Simulation summary

[PBEsol] GaCuLaCa (space group F-43m, no. 216): elastic tensor component C44 = 33.60 GPa, ν_H = 0.287, longitudinal wave velocity of the polycrystalline aggregate = 3.999 km s⁻¹, transverse acoustic velocity v_T in polycrystalline form = 2.184 km s⁻¹, θ_D^el = 253.1 K
[MACE-MPA-0 (machine-learned potential)] Sc2Sr3O5Se (space group P4/mmm, no. 123): elastic tensor component C44 = 22.21 GPa, ν_H = 0.314, longitudinal wave velocity of the polycrystalline aggregate = 5.546 km s⁻¹, transverse acoustic velocity v_T in polycrystalline form = 2.889 km s⁻¹, θ_D^el = 374.9 K
[SevenNet-l3i5 (machine-learned potential)] Lu2AsO2 (space group I4/mmm, no. 139): elastic tensor component C44 = 7.81 GPa, ν_H = 0.342, longitudinal wave velocity of the polycrystalline aggregate = 3.438 km s⁻¹, transverse acoustic velocity v_T in polycrystalline form = 1.683 km s⁻¹, θ_D^el = 219.0 K
[PBEsol] InAuSn (space group F-43m): elastic tensor component C44 = 16.04 GPa, ħω_p (directional average) = 6.681 eV, product of resistivity and electron mean free path, averaged over directions = 12.57 10⁻¹⁶ Ω m², ν_H = 0.395, longitudinal wave velocity of the polycrystalline aggregate = 3.137 km s⁻¹, transverse acoustic velocity v_T in polycrystalline form = 1.306 km s⁻¹
[PBEsol] Ba4SiGe (space group R-3m): elastic tensor component C44 = 14.58 GPa, ν_H = 0.300, longitudinal wave velocity of the polycrystalline aggregate = 2.888 km s⁻¹, transverse acoustic velocity v_T in polycrystalline form = 1.542 km s⁻¹, θ_D^el = 149.8 K
[PET-OMat-S (machine-learned potential)] GaZr2C (space group R3m, no. 160): elastic tensor component C44 = 61.90 GPa, ν_H = 0.244, longitudinal wave velocity of the polycrystalline aggregate = 5.690 km s⁻¹, transverse acoustic velocity v_T in polycrystalline form = 3.309 km s⁻¹, θ_D^el = 423.7 K
[PET-OMAD-S (machine-learned potential)] SrCaAu2P2 (space group P-3m1): elastic tensor component C44 = 33.32 GPa, ν_H = 0.262, longitudinal wave velocity of the polycrystalline aggregate = 4.040 km s⁻¹, transverse acoustic velocity v_T in polycrystalline form = 2.295 km s⁻¹, θ_D^el = 274.0 K
[r2SCAN] SbInTe2 (space group R-3m, no. 166): elastic tensor component C44 = 39.23 GPa, ν_H = 0.232, longitudinal wave velocity of the polycrystalline aggregate = 3.242 km s⁻¹, transverse acoustic velocity v_T in polycrystalline form = 1.915 km s⁻¹, θ_D^el = 198.8 K
[MACE-MPA-0 (machine-learned potential)] GaPtV (space group P-62m, no. 189): elastic tensor component C44 = 56.00 GPa, ν_H = 0.330, longitudinal wave velocity of the polycrystalline aggregate = 4.296 km s⁻¹, transverse acoustic velocity v_T in polycrystalline form = 2.164 km s⁻¹, θ_D^el = 294.7 K
[MACE-MPA-0 (machine-learned potential)] Al2Ga3Y (space group P-3m1, no. 164): elastic tensor component C44 = 26.51 GPa, ν_H = 0.359, longitudinal wave velocity of the polycrystalline aggregate = 4.517 km s⁻¹, transverse acoustic velocity v_T in polycrystalline form = 2.121 km s⁻¹, θ_D^el = 265.8 K
[PBEsol] CdKSb (space group P4/nmm, no. 129): elastic tensor component C44 = 9.82 GPa, ν_H = 0.275, longitudinal wave velocity of the polycrystalline aggregate = 2.951 km s⁻¹, transverse acoustic velocity v_T in polycrystalline form = 1.645 km s⁻¹, θ_D^el = 173.3 K [experimental value: longitudinal speed of sound 2.688 km/s (tetragonal, ceramic, 300 K, ultrasonic echometer), transverse speed of sound 1.565 km/s (tetragonal, ceramic, 300 K, ultrasonic echometer)]
[PET-MAD-S 1.6+D3(BJ) (machine-learned potential)] Cd3ZnTe4 (space group R3m): elastic tensor component C44 = 12.55 GPa, ν_H = 0.341, longitudinal wave velocity of the polycrystalline aggregate = 3.268 km s⁻¹, transverse acoustic velocity v_T in polycrystalline form = 1.604 km s⁻¹, θ_D^el = 167.5 K
[PBEsol] Al2NiRu (space group Fm-3m, no. 225): elastic tensor component C44 = 123.8 GPa, ν_H = 0.296, longitudinal wave velocity of the polycrystalline aggregate = 6.695 km s⁻¹, transverse acoustic velocity v_T in polycrystalline form = 3.605 km s⁻¹, θ_D^el = 516.9 K
[SevenNet-0 (machine-learned potential)] CdCuAgSiSe4 (space group I-4, no. 82): elastic tensor component C44 = 17.96 GPa, ν_H = 0.381, longitudinal wave velocity of the polycrystalline aggregate = 3.678 km s⁻¹, transverse acoustic velocity v_T in polycrystalline form = 1.615 km s⁻¹, θ_D^el = 186.2 K
[PET-MAD-S 1.6 (machine-learned potential)] GaIn6As7 (space group R3m, no. 160): elastic tensor component C44 = 22.28 GPa, ν_H = 0.303, calculated Vickers hardness (empirical relation) = 3.862 GPa, longitudinal wave velocity of the polycrystalline aggregate = 4.050 km s⁻¹, transverse acoustic velocity v_T in polycrystalline form = 2.155 km s⁻¹, θ_D^el = 237.1 K
[PET-OMat-S (machine-learned potential)] Al5In2As4P3 (space group R3m, no. 160): elastic tensor component C44 = 32.87 GPa, ν_H = 0.264, calculated Vickers hardness (empirical relation) = 5.578 GPa, longitudinal wave velocity of the polycrystalline aggregate = 5.537 km s⁻¹, transverse acoustic velocity v_T in polycrystalline form = 3.136 km s⁻¹, θ_D^el = 360.4 K
[LDA] GaRhTiMg (space group F-43m, no. 216): elastic tensor component C44 = 108.6 GPa, ν_H = 0.338
[LDA] CdCN2 (space group I-4m2, no. 119): elastic tensor component C44 = 6.14 GPa
[BEEF-vdW] RhIrHfMg (space group F-43m, no. 216): elastic tensor component C44 = 86.85 GPa, ħω_p (directional average) = 2.529 eV, product of resistivity and electron mean free path, averaged over directions = 36.85 10⁻¹⁶ Ω m², ν_H = 0.315, longitudinal wave velocity of the polycrystalline aggregate = 4.536 km s⁻¹, transverse acoustic velocity v_T in polycrystalline form = 2.356 km s⁻¹
[LDA] Ag2Cs3Br (space group P4/mmm, no. 123): elastic tensor component C44 = 11.69 GPa, ν_H = 0.269, longitudinal wave velocity of the polycrystalline aggregate = 2.270 km s⁻¹, transverse acoustic velocity v_T in polycrystalline form = 1.276 km s⁻¹, θ_D^el = 127.5 K
[MACE-MPA-0 (machine-learned potential)] AlIr2Mo (space group P4/mmm, no. 123): elastic tensor component C44 = 167.6 GPa, ν_H = 0.284, longitudinal wave velocity of the polycrystalline aggregate = 5.878 km s⁻¹, transverse acoustic velocity v_T in polycrystalline form = 3.229 km s⁻¹, θ_D^el = 442.1 K
[r2SCAN] AlRhTiMg (space group F-43m, no. 216): elastic tensor component C44 = 106.7 GPa, ν_H = 0.292, longitudinal wave velocity of the polycrystalline aggregate = 6.455 km s⁻¹, transverse acoustic velocity v_T in polycrystalline form = 3.496 km s⁻¹, θ_D^el = 470.1 K
[PET-OMAD-S (machine-learned potential)] ScYP2 (space group R-3m, no. 166): elastic tensor component C44 = 79.69 GPa, ν_H = 0.229, longitudinal wave velocity of the polycrystalline aggregate = 6.507 km s⁻¹, transverse acoustic velocity v_T in polycrystalline form = 3.856 km s⁻¹, θ_D^el = 468.4 K
[PET-OMat-S (machine-learned potential)] InSrP (space group P3m1, no. 156): elastic tensor component C44 = 31.46 GPa, ν_H = 0.210, longitudinal wave velocity of the polycrystalline aggregate = 4.089 km s⁻¹, transverse acoustic velocity v_T in polycrystalline form = 2.478 km s⁻¹, θ_D^el = 265.3 K